Ni$_{6}$Ge$_{2}$Si [P-62m], +2% isotropic strain within the (0001) plane | GGA-PBEsol | cell volume per atom 11 A^3/atom
Mg$_{3}$Cu$_{4}$S$_{5}$Se$_{2}$ [R3m] | r2SCAN meta-GGA | cell volume per atom 20 A^3/atom
SrAg$_{4}$Sb$_{2}$ [R-3m] | rVV10 | cell volume per atom 24 A^3/atom [expt.: volume = 23.19 Å³/atom (295 K, diffraction)]
BaLa$_{2}$O$_{4}$ [Fd-3m] | GGA-PBEsol | cell volume per atom 20 A^3/atom
α-tin [Fd-3m] | mBEEF | cell volume per atom 35 A^3/atom [expt.: volume = 34.19 Å³/atom (diffraction)]
Ta$_{4}$WRu [P4/mmm] | r2SCAN meta-GGA | cell volume per atom 17 A^3/atom
beta-ZrSi [Cmcm] | HISS | cell volume per atom 17 A^3/atom [expt.: volume = 17.49 Å³/atom (diffraction)]
TiSTe [P6$_{3}$mc] | rev-vdW-DF2 | cell volume per atom 23 A^3/atom
MgCd$_{2}$ZnSe$_{4}$ [Pm], P = 0.5 GPa | GGA-PBEsol | cell volume per atom 26 A^3/atom
Ni$_{2}$GaSb [P-6m2] | DFT-LDA | cell volume per atom 15 A^3/atom
Ti$_{2}$Si$_{3}$C$_{5}$ [I-4m2] | MACE-MPA-0 (machine-learned potential) | cell volume per atom 12 A^3/atom
BAl$_{4}$N$_{2}$As$_{3}$ [I-4m2] | HSE06 hybrid DFT | cell volume per atom 15 A^3/atom
ScTiFe$_{3}$Re [R3m] | r2SCAN meta-GGA (remark: not the ground state; doubtful) | cell volume per atom 15 A^3/atom
Sr$_{3}$AsBi [Pmmn] | GGA-PBEsol | cell volume per atom 35 A^3/atom
V6IrGe [Pm-3] | PET-OMat-S (machine-learned potential) | cell volume per atom 14 A^3/atom
CdI2-type VI2 [P-3m1], -1.5% uniaxial strain along [1-100] | rVV10 | cell volume per atom 32 A^3/atom